Simulation summary

Calculations on Ca3SiO5 (space group P4/nmm) with an estimate of Ce³⁺'s light (r²SCAN+U ΔSCF and a learned potential's force constants) yield an estimated Ce³⁺ Stokes shift of 0.39 eV and an estimated FWHM of each of the two Ce³⁺ emission bands at 300 K of 258 meV. With r²SCAN, we obtain for the (113) surface of NiPt6Al (space group P4/mmm) a work function φ of 5.30 eV. Calculations on AsLi3S8Zn4 (space group P-4, No. 81) with r²SCAN yield a bulk modulus B of 51 GPa. Calculations on (C16H17ONSe)(C16H17O2N) (space group P1, No. 1) with r²SCAN+D4 yield a volume per atom of 8.9 Å3/atom. With r²SCAN, we obtain for AlMoSi (space group Fdd2, No. 43) an enthalpy of formation of -0.39 eV atom⁻¹. Calculations on orthorhombic germanium(II) sulfide with r²SCAN+rVV10 yield a bulk modulus B of 33 GPa. Experiment gives it a bulk modulus of 40.7 GPa (alpha-SnS type). Calculations on a neutral missing aluminum atom in tungsten aluminium boride (space group I41/amd, No. 141) with r²SCAN yield a change in total cell magnetization due to one vacancy of 0.00 μB. Calculations on Cd7Hg8O16Pd (space group P21/m, No. 11) (no spin) with HSE yield a mass per unit volume of 8.71 g/cm^3. With HSE, we obtain for Al3Hf9Li3Ni3Pd5PtSn6 (space group Cm, No. 8) a computed smallest direct band-gap energy E_g,dir of 0.79 eV and a bandgap calculated with spin–orbit coupling (SOC) of 0.73 eV. Calculations on a (11-26) slab of NaRb2 (space group P63/mmc, No. 194) with r²SCAN+rVV10 (remark: perhaps lowered by a distortion) yield a surface energy of 0.11 J m⁻². Calculations on Ba3Ti3O6(BO3)2 (space group P31m) with r²SCAN yield a volume per atom of 12.9 Å3/atom. Experiment gives Ba3Ti3O6(BO3)2 (P-62m) a volume of 13.03 Å³/atom (diffraction). With r²SCAN, we obtain for H2N2Sc3 (space group R-3m, No. 166) a mass per unit volume of 3.82 g/cm^3, an energy relative to competing phases of 3 meV atom⁻¹, an energy of cohesion of 5.32 eV atom⁻¹ and a D(E_F) of 0.23 per eV per atom. Calculations on BN (space group P63mc) with HSE yield an enthalpy of formation of -1.28 eV atom⁻¹. When BN (phase not stated) is measured, the formation enthalpy is -254.4 kJ/mol (298 K). Calculations on Cs2Cu2O6SnTi (space group P2/c, No. 13) with HSE yield a computed smallest direct band-gap energy E_g,dir of 2.80 eV and a bandgap calculated with spin–orbit coupling (SOC) of 2.54 eV. With r²SCAN+U, we obtain for Mn11Na4O24 (space group C2/m, No. 12) (remark: the magnetic order is undecided) a magnetization M of 0.85 Bohr magnetons per atom. With r²SCAN, we obtain for Al25Co21Cu6Ge2 (space group Pmmm, No. 47) an enthalpy of formation of -0.43 eV atom⁻¹. With r²SCAN, we obtain for InLi2 (space group P-3m1, No. 164) a volume per atom of 18.8 Å3/atom. Calculations on a (110) slab of InPS2Se2 (space group P1, No. 1) with r²SCAN+rVV10 (remark: from the mean of two unlike faces) yield an E_vac − E_VBM (semilocal DFT) of 6.79 eV and an electron affinity at the semilocal level of 4.59 eV. Calculations on Al4NaNb4O24Sr7 (space group P-43m, No. 215) with r²SCAN yield a mass per unit volume of 5.30 g/cm^3, an energy relative to competing phases of 23 meV atom⁻¹, an energy of cohesion of 6.22 eV atom⁻¹ and a D(E_F) of 0.31 per eV per atom. With r²SCAN, we obtain for Co2Ir5Zn (space group P-6m2) a volume per atom of 13.5 Å3/atom. Calculations on N2NbTi (space group I41/amd, No. 141) with r²SCAN yield a mass per unit volume of 6.91 g/cm^3, an energy of cohesion of 6.71 eV atom⁻¹ and a D(E_F) of 0.44 per eV per atom. Calculations on Ba5Ge4S3 (space group P21/m, No. 11) with r²SCAN yield a volume per atom of 32.8 Å3/atom. With HSEsol, we obtain for AgBiCu15Ga8Al7Te32 (space group P1) a volume per atom of 27.2 Å3/atom. Calculations on Ni3Sb (space group Cmcm, No. 63) with r²SCAN yield a volume per atom of 12.9 Å3/atom. In experiments on Ni3Sb (Pmmn), the volume is 13.02 Å³/atom (diffraction).